DFT results

hexagonal SnPd (#194) by optB88-vdW => density of states within about 0.2 eV of the Fermi level 0.475 states/eV per atom, mean Fermi velocity 8.045 10⁵ m/s
L12 SnPd3 (#221), Sc atom occupying a Pd lattice site, 1 in 24 by DFT (r2SCAN) => substitution energy -1.03 eV
trigonal Mg2CaPAs (#156), neutral native Ca interstitial, 30-atom cell by hybrid DFT (HSE06) => calculated widest gap near the Fermi level 1.613 eV, calculated gap between filled and empty levels 0.000 eV
ScCoGe (P-62m), (10-10) surface, 11.0 Å film by DFT (PBEsol) => density of states within about 0.2 eV of the Fermi level 0.870 states/eV per atom
(001) monoclinic ReTl2Cl2Br4 surface (#12), 11.8 Å film by DFT (r2SCAN) (remark: not the ground state) => electron affinity 4.65 eV
ScCu8Sn3 (P3m1) by DFT (r2SCAN) => lattice constant a 4.994 Å, lattice constant c 8.312 Å
(11-20) trigonal Zn2Au2YSr surface (#164), 6.8 Å film by hybrid DFT (HSE06) (remark: doubtful) => density of states within about 0.2 eV of the Fermi level 0.715 states/eV per atom
CdInAsS (R3m) by DD-r2SCANH => calculated widest gap near the Fermi level 1.050 eV, calculated gap between filled and empty levels 1.050 eV
tetragonal Al3AgMn2 (#123), neutral Ag on the Al site (next to 4 Ag, 4 Al and 4 Mn), 24-atom cell by r2SCAN+rVV10 => density of states within about 0.4 eV of the Fermi level 0.440 states/eV per atom, spin polarisation near the Fermi level -18.52 %, net spin moment of the cell 21.64 μB, largest spin moment on one atom 2.936 μB
(11-20) corundum-type divanadium trioxide surface, 9.5 Å film by HISS (remark: doubtful) => calculated band gap 1.82 eV [measured: bulk V2O3 (monoclinic, antiferromagnetic insulator, C2/c): band gap = 0.75 eV (single crystal, optical conductivity)]
Sc3InCr2O12 (Amm2) by LAK (remark: doubtful: it includes the strain energy of another functional's geometry) => formation energy -2.61 eV per atom
(100) tetragonal Sc4Ge2O surface (#139), 10.3 Å film by DFT (LDA) => density of states within about 0.2 eV of the Fermi level 0.999 states/eV per atom
monoclinic ordered Hf0.5Zr0.25Ti0.25Se2 (#12), vanadium atom occupying a Hf lattice site, 1 in 8 by MACE-MPA-0+D3(BJ) (machine-learned potential) => substitution energy 2.32 eV
tetragonal NbHf4N5 (#87), neutral vacancy on the Hf sublattice, 30-atom cell by DFT (r2SCAN) => density of states within about 0.4 eV of the Fermi level 0.257 states/eV per atom
tetragonal SnAlTi2 (#123), neutral vacancy on the Al sublattice, 32-atom cell by r2SCAN+rVV10 => density of states within about 0.4 eV of the Fermi level 0.732 states/eV per atom
(11-20) trigonal Pt2LaSrP2 surface (#164), 6.2 Å film by HISS => calculated band gap 0.00 eV